Calculated properties

AlTaO₄ [I4₁/a] / DFT-PBE / density 7.647 g/cm³ / mean distance to the nearest neighbour 1.836 Å / lattice constant a 4.805 Å / lattice constant c 10.23 Å / shortest distance from Al to another atom 1.799 Å [experiment: AlTaO4 (alumotantite, Pbcn): density = 7.47 g/cm³]
MoTaN₂ [P6₃/mmc] / DFT (r2SCAN) / density 12.17 g/cm³ / mean distance to the nearest neighbour 2.183 Å / lattice constant a 2.875 Å / lattice constant c 11.62 Å / mean distance from the Ta site to its 6 nearest neighbours 2.254 Å
eulytine (Bi₄Si₃O₁₂), uniaxially strained by +0.8% along [001] / DFT-PBEsol / density 6.768 g/cm³ / mean distance to the nearest neighbour 1.757 Å / shortest distance from Bi to its first shell of neighbours 2.189 Å / longest distance from Bi to its first shell of neighbours 2.197 Å / mean transverse strain -0.126 % [experiment: unstrained Bi4Si3O12 (eulytite, I-43d): density = 6.6 g/cm³]
TaW2Mo3C6 [P3m1] / DFT (r2SCAN) / density 11.88 g/cm³ / mean distance to the nearest neighbour 2.196 Å / lattice constant a 2.934 Å / lattice constant c 17.04 Å / mean distance from the Ta site to its 6 nearest neighbours 2.266 Å
Ba₃In₂O₆ [I4/mmm] / DFT (r2SCAN) / density 6.405 g/cm³ / mean distance to the nearest neighbour 2.253 Å / lattice constant a 4.203 Å / lattice constant c 21.65 Å / mean distance from the Ba site to its first shell of neighbours 2.737 Å [experiment: a = 4.192, c = 21.689 Å (diffraction)]
Ru₂Co₃Ag₅ [P6̄m2] / DFT-PBE / density 10.26 g/cm³ / mean distance to the nearest neighbour 2.638 Å / lattice constant a 2.758 Å / lattice constant c 22.55 Å / mean distance from the Ag site to its 12 nearest neighbours 2.854 Å
B2 W₀.₅Mo₀.₅, +0.75% (001) biaxial strain / DFT-PBE / density 14.46 g/cm³ / mean distance to the nearest neighbour 2.753 Å / shortest distance from W to its first shell of neighbours 2.753 Å / longest distance from W to its first shell of neighbours 2.753 Å / strain normal to the (001) plane -0.527 %
Sr₂SnTiO₆ [Fm3̄m] / DFT (r2SCAN) / density 5.718 g/cm³ / mean distance to the nearest neighbour 2.134 Å / lattice constant a 7.982 Å / shortest distance from Sn to another atom 2.039 Å
W2Ga2BC [Amm2] / DFT-PBEsol / density 11.65 g/cm³ / mean distance to the nearest neighbour 2.268 Å / lattice constant a 2.909 Å / lattice constant b 2.967 Å / lattice constant c 17.50 Å / mean distance from the Ga site to its first shell of neighbours 2.810 Å
YSc₂AlN₄ [Cmme] / DFT-PBE / density 4.608 g/cm³ / mean distance to the nearest neighbour 2.215 Å / lattice constant a 6.447 Å / lattice constant b 9.043 Å / lattice constant c 6.474 Å
Co₃BiO₈ [R3̄m] / DFT-PBE / density 5.773 g/cm³ / mean distance to the nearest neighbour 1.914 Å / lattice constant a 5.639 Å / lattice constant c 16.10 Å / mean distance from the Co site to its 6 nearest neighbours 1.886 Å
NbAs [I41md] / DFT (r2SCAN) / density 7.933 g/cm³ / mean distance to the nearest neighbour 2.623 Å / lattice constant a 3.457 Å / lattice constant c 11.76 Å / mean distance from the Nb site to its 6 nearest neighbours 2.627 Å [experiment: density = 7.93 g/cm³ (tetragonal), a = 3.453, c = 11.672 Å]
4H-SiC, input structure in space group P63mc / DFT-PBE / density 3.171 g/cm³ / mean distance to the nearest neighbour 1.894 Å / lattice constant a 3.094 Å / lattice constant c 10.13 Å / shortest distance from Si to another atom 1.893 Å [experiment: density = 3.2 g/cm³ (4-layer polytype, ceramic, sintered, mixed 4H/6H, powder with 1.69 wt% O), a = 3.073, c = 10.05 Å (4H)]
2H-AlN / DFT-PBEsol / density 3.249 g/cm³ / mean distance to the nearest neighbour 1.892 Å / lattice constant a 3.114 Å / lattice constant c 4.988 Å / mean distance from the Al site to its 4 nearest neighbours 1.895 Å [experiment: density = 3.3 g/cm³ (ceramic, 99% purity), a = 3.112, c = 4.981 Å (wurtzite)]
AgCu₂Sn [P4/mmm] / DFT-PBE / density 9.030 g/cm³ / mean distance to the nearest neighbour 2.789 Å / lattice constant a 4.228 Å / lattice constant c 3.638 Å / mean distance from the Sn site to its 12 nearest neighbours 2.856 Å
TaGe [I-4m2] / DFT-PBEsol / density 12.04 g/cm³ / mean distance to the nearest neighbour 2.577 Å / lattice constant a 4.952 Å / lattice constant c 2.852 Å / mean distance from the Ta site to its 6 nearest neighbours 2.668 Å